Calculated properties

crystal  symmetry  case  functional  remark  result  observed
Sr2Fe2OSe2F2  I4/mmm  -  HSE06  -  maximum spin magnetic moment on a single atom 3.506 μB  -
CrSbF6  R-3  +1.5% shear strain between [1-100] and [0001]  DD-r2SCANH  -  maximum spin magnetic moment on a single atom 2.615 μB  -
LiFe2IO6  R3  in the LiNi2IO6 lattice  r²SCAN  -  maximum spin magnetic moment on a single atom 3.865 μB  -
MnTa2O6  C2/m  on the lattice of MnV2O6  PBEsol+U  -  maximum spin magnetic moment on a single atom 4.559 μB  -
K2CuF2Br2  C2/m  -  HSE06  -  maximum spin magnetic moment on a single atom 0.767 μB  -
AuO2F6  P-1  at 1 GPa  rVV10  -  maximum spin magnetic moment on a single atom 0.322 μB  -
BaSrCrTaO6  F-43m  at 4 GPa  AM05  not the ground state  maximum spin magnetic moment on a single atom 2.557 μB  -
CaReF6  R-3  -  optB88-vdW  -  maximum spin magnetic moment on a single atom 2.490 μB  -
CaCo2O6  P-31m  uniaxial [11-20] strain of +2.25%, laterally clamped  HSE06  doubtful: the cells may be in different spin or electronic states, so their differences needn't come from the stated change  maximum spin magnetic moment on a single atom 0.988 μB; ΔE vs. the undeformed cell -25.01 meV/atom; tension-positive uniaxial stress 0.471 GPa  -
CoPt3O6  Cmmm  -  r2SCAN+rVV10  not the ground state  maximum spin magnetic moment on a single atom 2.663 μB  -
Cu2NiSiO4  P2/m  uniaxial [001] strain of +1.6%, laterally clamped  r²SCAN  -  maximum spin magnetic moment on a single atom 1.638 μB; ΔE vs. the undeformed cell 3.921 meV/atom; tension-positive uniaxial stress 7.708 GPa  -
KCoO2  P4/nmm  -  r2SCAN+rVV10  not the ground state  maximum spin magnetic moment on a single atom 2.800 μB  -
stannite-type copper cobalt tin selenide  -  -  GGA-PBEsol  -  maximum spin magnetic moment on a single atom 1.787 μB  -
Gd2Si2O7  C2/m  -0.75% biaxial strain in the (100) plane  r2SCAN+SOC  -  maximum spin magnetic moment on a single atom 6.731 μB; largest orbital moment magnitude on any atom 0.005 μB  -
LiCo2GaO4  I-42m  -  PBEsol+U  -  maximum spin magnetic moment on a single atom 2.611 μB  -
Sr2MnWO6  I4/m  -  r2SCAN+rVV10  not the ground state  maximum spin magnetic moment on a single atom 4.296 μB  Sr2MnWO6 (P21/c): ordered moment 4.54 μB (for Mn, 2.4 K, neutron powder diffraction)
VS2  Pa-3  -  r2SCAN+rVV10  -  maximum spin magnetic moment on a single atom 2.455 μB  -
Mg2NiO3  Immm  -  r2SCAN+SOC  -  maximum spin magnetic moment on a single atom 1.615 μB; largest orbital moment magnitude on any atom 0.078 μB  -
Cs2NiF5  P4/mmm  -  HSE06  -  maximum spin magnetic moment on a single atom 0.881 μB  -
Cd2MnI5Cl  Cm  -  r²SCAN  -  maximum spin magnetic moment on a single atom 4.524 μB  -
NaTlFe2O4  C2  -  PBEsol+SOC  -  maximum spin magnetic moment on a single atom 3.188 μB; largest orbital moment magnitude on any atom 0.016 μB  -
ZnCrF6  R-3  uniaxial strain ε = +2.4% along [0001]  mBJ  -  maximum spin magnetic moment on a single atom 1.602 μB  -
NaCeS2  R-3m  in the NaCeSe2 lattice  r²SCAN  -  maximum spin magnetic moment on a single atom 0.988 μB  -
YCrF6  R-3  -3% isotropic strain within the (0001) plane  HLE17  -  maximum spin magnetic moment on a single atom 2.936 μB  -